Computed values

tetragonal strontium stannate / HSE / mean atomic volume 13.2 A^3/atom; vs observed: SrSnO3 (Pnma): volume = 13.13 Å³/atom (diffraction)
ordered In0.5Al0.5P [P-4m2], at 2 GPa / SCAN / hole eff. mass (directional harmonic avg.) 0.284 mₑ
BaAu2Bi2 [P21/m] / GGA-PBEsol / density of states within about 0.2 eV of the Fermi energy 0.315 states/eV per atom
VCrN [P-31m] / r²SCAN / density of states within about 0.4 eV of the Fermi energy 0.874 states/eV per atom
Ti2TaAl3 [Cmmm] / r²SCAN / calculated density 6.126 g/cm^3 / average nearest-neighbour interatomic distance 2.808 angstrom / length of lattice vector a 3.987 angstrom / b 11.93 angstrom / c 4.077 angstrom / Ta-site bond length averaged over the 12 nearest neighbours 2.838 angstrom
titanium triselenide [Cmcm], +1.2% biaxial strain in the (010) plane / r2SCAN+D3(BJ) / mean atomic volume 22.2 A^3/atom
LaCoIn6 [P4/mmm] / r²SCAN / E_f -0.23 eV atom⁻¹
Cd3SbBr3 [Pm-3m], -1.2% biaxial strain in the (111) plane / GGA-PBEsol / mean atomic volume 27.3 A^3/atom
ScCd3AlO6 [R3m] / GGA-PBEsol / E_f -2.00 eV atom⁻¹
ZrW4Se10 [P-3m1], on the lattice of ZrTi4Se10 / HSE / density of states within about 0.4 eV of the Fermi energy 0.305 states/eV per atom
germanium carbide [P3m1], at 6 GPa / GW (G₀W₀@r2SCAN) / calculated band-gap energy 2.58 eV
Y3ZrRh4 [P4/mmm], +2% biaxial strain in the (001) plane, other dimensions held / GGA-PBEsol (remark: doubtful) / E_strained − E_unstrained 13.26 meV atom⁻¹
Ti3Ru4Sb [R-3m] / r²SCAN / calculated density 9.348 g/cm^3 / average nearest-neighbour interatomic distance 2.649 angstrom / length of lattice vector a 4.366 angstrom / c 21.61 angstrom / Ti-site bond length averaged over the 8 nearest neighbours 2.678 angstrom
Ga4Al3As7 [C2], C2 order with 62% unlike pairs / GGA-PBEsol / mean atomic volume 23.0 A^3/atom
VOBr3 [Aem2] / HSE06+D3 (remark: doubtful) / hole eff. mass (directional harmonic avg.) 2.241 mₑ
YIn3Ge4O14 [R-3m] / GGA-PBEsol / E_f -2.00 eV atom⁻¹
Fe3ZnCd2 [P4/mmm] / GGA-PBEsol / calculated density 8.947 g/cm^3 / average nearest-neighbour interatomic distance 2.631 angstrom / length of lattice vector a 2.712 angstrom / Zn-site bond length averaged over the 12 nearest neighbours 2.604 angstrom
Cr3Fe [Pm-3n] / PET-OMat-S (machine-learned potential) / speed of sound (longitudinal, polycrystalline) 6.887 km/s / isotropic aggregate VS 3.737 km/s / Debye temperature from elastic constants 553.1 K
plutonium dodecaboride [Fm-3m], +2% uniaxial strain along [001] / GGA-PBEsol / mean atomic volume 7.9 A^3/atom
L12 TiRh3 / GGA-PBEsol / mean atomic volume 13.7 A^3/atom; vs observed: volume = 13.96 Å³/atom (diffraction)
CsNaZn2P2 [P4mm] / HSE / mean atomic volume 24.7 A^3/atom
Nb2WHfO8 [Cmmm] / GGA-PBEsol / E_f -2.59 eV atom⁻¹
Ba3SrNi2P2O12 [P-4m2] / r²SCAN / magnetic moment 0.30 μB/atom
K2SrCdSb2 [P-4m2] / r²SCAN (remark: doubtful) / hole eff. mass (directional harmonic avg.) 0.421 mₑ
C40 NbSi2 [P6222], +3% biaxial strain in the (10-10) plane, other dimensions held / PET-OMat-S (machine-learned potential) / E_strained − E_unstrained 33.84 meV atom⁻¹ / mean biaxial stress (tension positive) 11.38 GPa
CaEuFe4Si4 [Cmmm], -3% biaxial strain in the (010) plane / r²SCAN / magnetic moment 1.51 μB/atom
Pd5Cu4 [I4/mmm] / PET-MAD-S 1.6 (machine-learned potential) / mean atomic volume 13.5 A^3/atom
Cs3Tl2GaO6 [C2/m], +1.5% biaxial strain in the (010) plane / r²SCAN / E_strained − E_unstrained 2.738 meV atom⁻¹ / mean biaxial stress (tension positive) 1.821 GPa
NiIr2Si2 [P-3m1], on the lattice of RuIr2Si2 / optB88-vdW / calculated band-gap energy 0.00 eV
C2ZnN2 [I-42d] / HSE06+D3 / mean atomic volume 21.0 A^3/atom
Sn4C2AsSe [P-6m2] / GAM / density of states within about 0.2 eV of the Fermi energy 0.265 states/eV per atom
Ti2CrCoPt2Al2 [Pmmm], +1.5% uniaxial strain along [100] / r²SCAN (remark: doubtful) / calculated band-gap energy 0.00 eV